Formula; Space group; observed; Theory; Result
TbIr3B2; P6/mmm; -; r²SCAN; DOS at E_F with SOC 0.31 per eV per atom
Ca7GeN6; Pbcn; volume = 15.71 Å³/atom (200 K, diffraction); r²SCAN; mean atomic volume 15.6 Å³ per atom
BaNi4Sb12; Im-3; -; r²SCAN; "reflectance at a wavelength of 450 nm 56 %; reflectance at a wavelength of 550 nm 58 %; reflectance at a wavelength of 633 nm 56 %; reflectance at a wavelength of 650 nm 57 %"
C13H8ClF2NO; P-1; -; r2SCAN + SOC; "VB spin splitting 0.00 meV; k-linear spin-splitting coefficient of the valence band 0.00 eV Å; spin-orbit-induced spin splitting in the conduction band 0.00 meV; spin-splitting coefficient α_CB 0.00 eV Å"
BeNiPdO4; Imma; -; r2SCAN+U; electron effective mass m* 0.73 mₑ
Fe2Ni9Sb; P4/mmm; -; r²SCAN; "Fermi-level DOS projected onto Fe 3d orbitals (per eV per Fe atom) 0.21; Fermi-level DOS projected onto Ni 3d orbitals (per eV per Ni atom) 0.59; Fermi-level DOS projected onto Sb 5s orbitals (per eV per Sb atom) 0.017; Fermi-level DOS projected onto Sb 5p orbitals (per eV per Sb atom) 0.24"
Ba2ScCl7; P2_1/c; -; r2SCAN+rVV10; mean atomic volume 27.5 Å³ per atom
N2TeS2; C2/m; -; r2SCAN+rVV10; 46 component of the elastic stiffness tensor in Voigt notation 2.4 GPa